First-principles data

Q: What does r2SCAN give for CrB-type titanium monoboride?
A: The bulk modulus is 215 GPa.

Q: What does anisotropic Eliashberg theory in r2SCAN give for ZnNi4La2Si3 (P-4m2)?
A: The superconducting temperature by anisotropic Eliashberg theory in r2SCAN is 0.6 K.

Task: estimate the r2SCAN result for a (11-22) slab of TaGeH (P-6m2).
Answer: work function 4.47 eV

Q: What does a thermal average over PBEsol's bands (fitted to HSE06's) give for LiPN2 (I-42d)?
A: The holes' conductivity mass on HSE06's bands is 1.257 mₑ.

Q: What does the bands' velocities (r2SCAN, with PBEsol's spin-orbit correction) give for TaZrSi (Pnma)?
A: The plasma energy in r2SCAN, with any correction for spin-orbit coupling is 3.16 eV.

Task: estimate the r2SCAN result for calcium hafnate (CaHfO3) (R3c).
Answer: lattice thermal conductivity in its best direction at 600 K by the Boltzmann equation in r2SCAN 4.16 W/(m K)

Q: What does r2SCAN+U give for Mn3Cu3O8 (P43212)?
A: The largest atomic moment is 2.83 μB, the magnetisation is 0.65 T and the lead of parallel spins over the best other order is -23 meV per magnetic atom.

Q: What does r2SCAN give for strontium orthogermanate (Sr2GeO4) (P21/c)?
A: The lattice thermal conductivity in its best direction at 300 K by the Boltzmann equation in r2SCAN is 2.49 W/(m K).

Task: estimate the r2SCAN+rVV10 result for Sc2TeS2 (Immm).
Answer: volume 24.8 Å³ per atom

Q: What does r2SCAN+rVV10 give for a (010) slab of NbSbO5 (C2/c)?
A: The ionization energy is 7.29 eV.

Q: What does r2SCAN give for a (11-22) slab of AlMoSi (P3212)?
A: The work function is 4.54 eV.

Q: What does phonons at Γ and the response to a field (r2SCAN+rVV10) give for LiGaTeS (I212121)?
A: The static permittivity, as AMSET was given it is 8.7 and the polar phonon's effective energy is 38 meV.

Q: What does r2SCAN+rVV10 give for PbSnS2 (Pmc21)?
A: The shear modulus is 22 GPa and the Young's modulus is 54 GPa.

Q: What does r2SCAN+rVV10 give for Nb3S2 (I4/mmm)?
A: The formation energy is -0.89 eV per atom.

Task: estimate the DD-r2SCANH with spin-orbit coupling result for chalcopyrite ZGP.
Answer: calculated band gap 1.88 eV
In the lab, it shows a band gap of 2.0 eV (single crystal, absorption edge and electroreflectance).

Q: What does r2SCAN+DMFT at 600 K with a fixed double counting, paramagnetic, with an assumed rate for phonons give for Mn2PrSi2 (I4/mmm)?
A: The paramagnet's resistivity at 600 K by DMFT is 260 μΩ cm and the paramagnet's Seebeck coefficient at 600 K by DMFT is -1 μV/K.

Task: estimate the r2SCAN result for Al2Ni6Y3 (Im-3m).
Answer: formation energy -0.53 eV per atom

Q: What does r2SCAN give for BiAc4Te3 (I4/mmm)?
A: The formation energy is -1.66 eV per atom.

Q: What does Boltzmann equation in r2SCAN+U give for Co2Ge3O8 (Pmn21) (temperature: 300)?
A: The mean width of the phonons, as a share of their frequency, at 300 K by the Boltzmann equation in r2SCAN+U is 1.44 % and the share of the lattice thermal conductivity that is tunnelling between modes at 300 K by the Boltzmann equation in r2SCAN+U is 3.74 %.

Q: What does r2SCAN give for In14AgMg (P4/mmm)?
A: The density is 7.20 g/cm³, the cohesive energy is 2.39 eV/atom and the states at Fermi level is 0.35 per eV per atom.

Task: estimate the a thermal average over PBEsol's bands (fitted to HSE06's, with spin-orbit coupling) result for wurtzite beryllia.
Answer: holes' conductivity mass on HSE06's bands 1.693 mₑ

Task: estimate the Meep, on r2SCAN result for 6H-perovskite Ir2NiBa3O9.
Answer: wire-grid extinction ratio at 248 nm 26.9 dB and wire-grid transmittance at 248 nm 48 %

Q: What does r2SCAN give for cesium tetratitanate (Cs2Ti4O9) (C2/m)?
A: The lattice thermal conductivity in its best direction at 300 K by the Boltzmann equation in r2SCAN is 4.13 W/(m K).

Task: estimate the r2SCAN result for a (10-10) slab of AlBiTeO6 (P312).
Answer: surface energy 1.06 J/m²

Task: estimate the r2SCAN result for the (001) surface of Co2Ge (Pnma).
Answer: surface energy 1.52 J/m²

Task: estimate the r2SCAN result for Ca2FeO3Br (P4/nmm).
Answer: volume 15.8 Å³ per atom

Q: What does r2SCAN+U give for ZnNiFe4O8 (F-43m)?
A: The density is 5.23 g/cm³ and the energy above competing phases is 61 meV/atom.
When Zn0.5Ni0.5Fe2O4 (alloy, spinel, Fd-3m) is measured, the density is 5.35 g/cm³ (ceramic, 298 K, X-ray density, X-ray diffraction).

Q: What does r2SCAN give for Pd9Mn2Y (P4/mmm)?
A: The largest atomic moment is 4.19 μB, the magnetisation is 0.00 T, the size of the spin polarisation at Fermi level is 0.00 % and the lead of parallel spins over the best other order is -8 meV per magnetic atom.

Task: estimate the r2SCANh result for Zn5TeSe4 (I-4).
Answer: electronic permittivity 6.37, lowest optical vibration at Γ 74 cm⁻¹ and highest vibration at Γ, with the longitudinal shift 244 cm⁻¹

Task: estimate the HSE06 result for trigonal potassium fluorogermanate.
Answer: formation energy -2.87 eV per atom
Experimentally, it has a formation enthalpy of -2603 kJ/mol (at 298 K, by solution calorimetry).

Q: What does DD-RSH-CAM with spin-orbit coupling give for K2PbIn2O6 (C2/m)?
A: The calculated band gap is 4.60 eV.

Q: What does r2SCAN give for a (101) slab of potassium tetraperoxoniobate (K3Nb(O2)4) (I-42m)?
A: The ionization energy is 4.09 eV.